Crystal & Space group & Functional & Remark & Result & experiment \\
\hline
magnesium nickel silicide MgNiSi$_3$ & #65 & r2SCAN & elastically unstable & elastic stiffness C44 -3.0 GPa; elastic stiffness C55 28.2 GPa; elastic stiffness C66 69.9 GPa & - \\
strontium cobalt germanide SrCo$_2$Ge$_2$ & #139 & HSE06 & - & calculated bandgap energy 0.00 eV & - \\
Hf-Co-Pd compound Hf$_8$Co$_3$Pd & #21 & r2SCAN & - & calculated SOC-corrected band gap 0.00 eV & - \\
calcium lanthanum zinc silicide Ca$_2$LaZn$_2$Si$_2$ & #166 & r²SCAN+rVV10 & - & mean imaginary part of the interband dielectric function from 800 to 2500 nm 22 & - \\
BaMgH3F & Cmcm & r²SCAN shifted to the HSE06 gap & - & long-wavelength refractive index 1.83; high-frequency dielectric constant 3.35; optical constant n at 589 nm 1.88; birefringence in the long-wavelength limit 0.023; birefringence (λ = 589 nm) 0.033; Abbe value 23 & - \\
francium sodium cobalt hydride Fr$_2$NaCoH$_6$ & #164 & r2SCAN & - & formation enthalpy -0.27 eV/atom & - \\
CaZn2Ge2 & I4/mmm & r2SCAN & - & cell volume per atom 19.2 Å3/atom & volume 19.23 Å³/atom (diffraction) \\
Ta-Ni-Ga compound Ta$_2$NiGa$_3$ & #194 & r2SCAN & - & orbital-resolved DOS at E$_F$ for Ta 5d (eV⁻¹ per Ta atom) 0.55; orbital-resolved DOS at E$_F$ for Ni 3d (eV⁻¹ per Ni atom) 0.47; orbital-resolved DOS at E$_F$ for Ga 4s (eV⁻¹ per Ga atom) 0.007; orbital-resolved DOS at E$_F$ for Ga 4p (eV⁻¹ per Ga atom) 0.088 & - \\
tin bismuth phosphide Sn$_4$Bi$_2$P & #166 & r²SCAN+rVV10 & - & volume-specific absorption cross-section σ$_{abs}$/V of a small sphere in H₂O (400–700 nm) 5.9 μm²/μm³; volume-specific absorption cross-section σ$_{abs}$/V of a small sphere in H₂O (700–1350 nm) 1.4 μm²/μm³ & - \\
CsLiThF6 & P312 & HSE06 & - & calculated bandgap energy 8.24 eV & - \\
Nb-Zn-Ga compound NbZn$_3$Ga$_3$ & #166 & r2SCAN & - & interband part of Im ε(ω) at a photon energy of 0.5 eV 34; interband part of Im ε(ω) at a photon energy of 0.75 eV 32; interband part of Im ε(ω) at a photon energy of 1 eV 18; interband part of Im ε(ω) at a photon energy of 1.25 eV 10; interband part of Im ε(ω) at a photon energy of 1.5 eV 8.2; interband part of Im ε(ω) at a photon energy of 2 eV 11 & - \\
Li$_6$NBrCl$_2$ & #12 & HSE06 & - & calculated bandgap energy 3.64 eV & - \\
Ta-Nb-Mo compound Ta$_4$Nb$_2$Mo & #2 & r2SCAN & - & elastic stiffness C24 -0.4 GPa; elastic stiffness C25 8.3 GPa; elastic stiffness C26 4.1 GPa; elastic stiffness C34 2.6 GPa; elastic stiffness C35 -9.9 GPa; elastic stiffness C36 -6.2 GPa & - \\
A15 Nb$_3$Ga & - & r2SCAN & - & unscreened Drude plasma frequency ħω_p 4.57 eV; lowest plasmon frequency 19.78 eV; localized surface plasmon resonance quality factor −ε$_1$/ε$_2$ at 633 nm 0.02; solar absorptance at zero transmittance 37 %; luminous transmittance of a 10 nm thick film 18 %; mean imaginary part of the interband dielectric function from 800 to 2500 nm 44 & - \\
Cs$_4$Rb$_2$ZnCoO$_5$ & #8 & r²SCAN+U & - & E_above_hull 0.0 meV/atom; crystal density 4.80 g/cm^3 & - \\
CsThSe$_2$Cl & #11 & HSE06 & - & calculated bandgap energy 3.13 eV & - \\